Simulation summary

Cu₃Te₂ [P-3m1] was studied in DFT (PBEsol), where its formation energy per atom equals 0.0 eV per atom. Within r2SCAN+SOC, TiRu₂RhAl₂ [Cmmm] is found to have a formation energy per atom of -0.9 eV per atom. Within r2SCAN meta-GGA, LaAlWO₆ [P312] is found to have a formation energy per atom of -3.1 eV per atom. Within PET-MAD-S 1.6 (machine-learned potential), Ru₃LiSi₂ [P4/mmm] is found to have a formation energy per atom of -0.4 eV per atom. Within AM05, α-AgGaO2 [R-3m] is found to have a formation energy per atom of -1.3 eV per atom. Within WC, LaYSnSe [R3m] (remark: doubtful: it includes the strain energy of another functional's geometry) is found to have a formation energy per atom of -1.3 eV per atom. ordered CsPbI₂.₅Br₀.₅ [Amm2] was studied in AM05, where its formation energy per atom equals -1.1 eV per atom. Within HSE06 hybrid DFT, SrHfO₃ [R-3] is found to have a formation energy per atom of -3.4 eV per atom. In the lab, SrHfO3 (Pnma) shows a formation enthalpy of -1784 kJ/mol (298 K, Kubaschewski's thermochemical tables). Within MACE-MPA-0 (machine-learned potential), Sc₂HfAg [P4/mmm] is found to have a formation energy per atom of -0.1 eV per atom. Within r2SCAN meta-GGA, CsLi₂As [Pmmn] is found to have a formation energy per atom of -0.7 eV per atom. Mg₂YBiO₆ [R3] was studied in r2SCAN+rVV10, where its formation energy per atom equals -2.6 eV per atom. Within rVV10, ScBi3Se4Te2 [Cm] is found to have a formation energy per atom of -0.6 eV per atom. Within DFT-LDA, Ag₂HgSnSe₄ [I-42m] is found to have a formation energy per atom of -0.2 eV per atom. Within SCAN, LiTiPdAl [F-43m] is found to have a formation energy per atom of -0.7 eV per atom. Within r2SCAN meta-GGA, AlGa3SnAs2Se [Cm] is found to have a formation energy per atom of -0.4 eV per atom. A15 V₃Pt [Pm-3n] was studied in MACE-MPA-0 (machine-learned potential), where its formation energy per atom equals -0.4 eV per atom. Within r2SCAN+D3(BJ), Li₃Ga₃SSe₅ [Cm] is found to have a formation energy per atom of -0.8 eV per atom. In₃As₂N [I-4m2] was studied in DFT-LDA, where its formation energy per atom equals 0.0 eV per atom. Within r2SCAN+D3(BJ), As₃PO₄F₄ [P1] is found to have a formation energy per atom of -1.8 eV per atom. Within WC, ZrNiCuAl [F-43m] is found to have a formation energy per atom of -0.5 eV per atom. ordered W₀.₅Mo₁.₅Nb [P4/mmm] was studied in OFR2 (remark: doubtful: it includes the strain energy of another functional's geometry), where its formation energy per atom equals -0.1 eV per atom. Within DFT (PBEsol), CaZnSSe [Pmm2] is found to have a formation energy per atom of -1.2 eV per atom. Within PET-OMat-S (machine-learned potential), CaNiZn [Imma] is found to have a formation energy per atom of -0.2 eV per atom. HfTi₂N₂ [Immm] was studied in MS-B86bl, where its formation energy per atom equals -1.5 eV per atom. Lu4CNO2 [I4/mmm] was studied in DFT (PBEsol), where its formation energy per atom equals -2.2 eV per atom. Within DFT (PBEsol), Ba₂Sr₂P₂O [I4/mmm] is found to have a formation energy per atom of -1.6 eV per atom. Within PET-OMAD-S (machine-learned potential), Rb₃PSe₄ [I-43m] is found to have a formation energy per atom of -0.8 eV per atom. Within r2SCAN meta-GGA, Cs₂TeSOF₄ [Cm] is found to have a formation energy per atom of -2.0 eV per atom. Cd₂HgSe₂Te [Cm] was studied in DFT (PBEsol), where its formation energy per atom equals -0.4 eV per atom. Within DFT (PBEsol), BaCu₂Te₂ [P-3m1] is found to have a formation energy per atom of -0.7 eV per atom. HZnOF [Pnma] was studied in DFT (PBEsol), where its formation energy per atom equals -1.7 eV per atom. BeCdGe2As4 [I-4] was studied in HSE06 hybrid DFT, where its formation energy per atom equals -0.2 eV per atom.